Calculated properties

PBEsol predicts that Pb$_{2}$SnTiO$_{6}$ [Pmm2] has a calculated min. direct gap of 2.143 eV. PBEsol predicts that CaF2-type nickel disilicide (at p = 1.5 GPa) has a volume of 13.0 Å3/atom. In the lab, NiSi2 (Fm-3m) at ambient pressure shows a volume of 13.17 Å³/atom (diffraction). PBE predicts that rock-salt SnTe [Fm-3m] (+3% biaxial strain in the (001) plane) has an E$_{strain}$ of 20.12 meV atom⁻¹ and a mean biaxial stress (tension positive) of 2.989 GPa. SevenNet-0 (machine-learned potential) gives Cs$_{2}$RbTaO$_{8}$ [I$\bar{4}$2m] (+3% (001) biaxial strain) an E$_{strain}$ of 5.138 meV atom⁻¹ and a mean biaxial stress (tension positive) of 1.390 GPa. Stillinger-Weber (force field) gives Hg$_{6}$SSe$_{4}$Te [P3m1] a C44 of 16.66 GPa, a Poisson's ratio from the Hill-averaged bulk and shear moduli of 0.345, a longitudinal wave velocity of the polycrystalline aggregate of 3.024 km/s, a v$_{t}$ (polycrystal) of 1.472 km/s and a Debye temperature from elastic constants of 161.3 K. SevenNet-l3i5 (machine-learned potential) predicts that In$_{3}$NPAs [P3m1] has a C44 of 24.43 GPa, a Poisson's ratio from the Hill-averaged bulk and shear moduli of 0.312, a longitudinal wave velocity of the polycrystalline aggregate of 4.231 km/s, a v$_{t}$ (polycrystal) of 2.209 km/s and a Debye temperature from elastic constants of 256.4 K. GFN1-xTB (tight binding) gives ordered Ga$_{0.75}$Al$_{0.25}$P [Pmm2] (-1% axial strain in the [001] direction) an E$_{strain}$ of 0.469 meV atom⁻¹ and an applied uniaxial stress (σ > 0 for tension) of -0.675 GPa. PBE+U gives CsNaCrO$_{3}$ [Cmcm] a largest single-site spin moment (m$_{max}$) of 2.140 Bohr magnetons.